Calculated properties

Formula  Symmetry  measured  Functional  Mean atomic volume [A^3/atom]
forsterite (Mg2SiO4)  Pnma  volume = 10.37 Å³/atom (295 K, diffraction)  DFT (PBE)  10.7
tetragonal Rh2TiSn  I4/mmm, tetragonal  -  AM05  15.2
LaAu2Ge2  I4/mmm  -  AM05  20.3
tetragonal Cd12Ge17B8O58  P-4, tetragonal  volume = 11.02 Å³/atom (293 K, diffraction)  PBE+D3  11.3
triclinic LiSrAl3N4  P-1, triclinic  -  optB86b-vdW  11.6
Y3Ga5O12  Ia-3d  volume = 11.55 Å³/atom (diffraction)  vdW-DF2  12.5
B2 TiNi  Pm-3m, cubic  TiNi (P21/m): volume = 13.69 Å³/atom (diffraction)  PET-OMat (a learned potential that was trained on PBE), at its own relaxed structure and not DFT's  13.6
Cs3As  P63cm  volume = 46.77 Å³/atom (293 K, diffraction)  vdW-DF-cx  44.8
monoclinic NaV2O4  C2/c, monoclinic  volume = 11.58 Å³/atom (293 K, diffraction)  HSE06+D3  11.2
Lu5In3  P63/mcm  -  PBE+D3  26.2
tetragonal Th3Si2  P4/mbm, tetragonal  volume = 25.50 Å³/atom (diffraction)  revPBE  25.9
spinel CdFe2O4  Fd-3m  -  DFT (r2SCAN)  11.8
UB4  P4/mbm  volume = 9.96 Å³/atom (diffraction)  PET-OMATPES (a learned potential that was trained on r²SCAN), at its own relaxed structure and not DFT's  10.0
spinel HgCr2Se4  -  -  vdW-DF3-opt2  22.5
monoclinic Ga4SnS7  Pc, monoclinic  volume = 22.91 Å³/atom (293 K, diffraction)  B3LYP  25.3
P-phase NaNbO3  Pbcm, orthorhombic  volume = 11.89 Å³/atom (diffraction)  revTPSS  12.1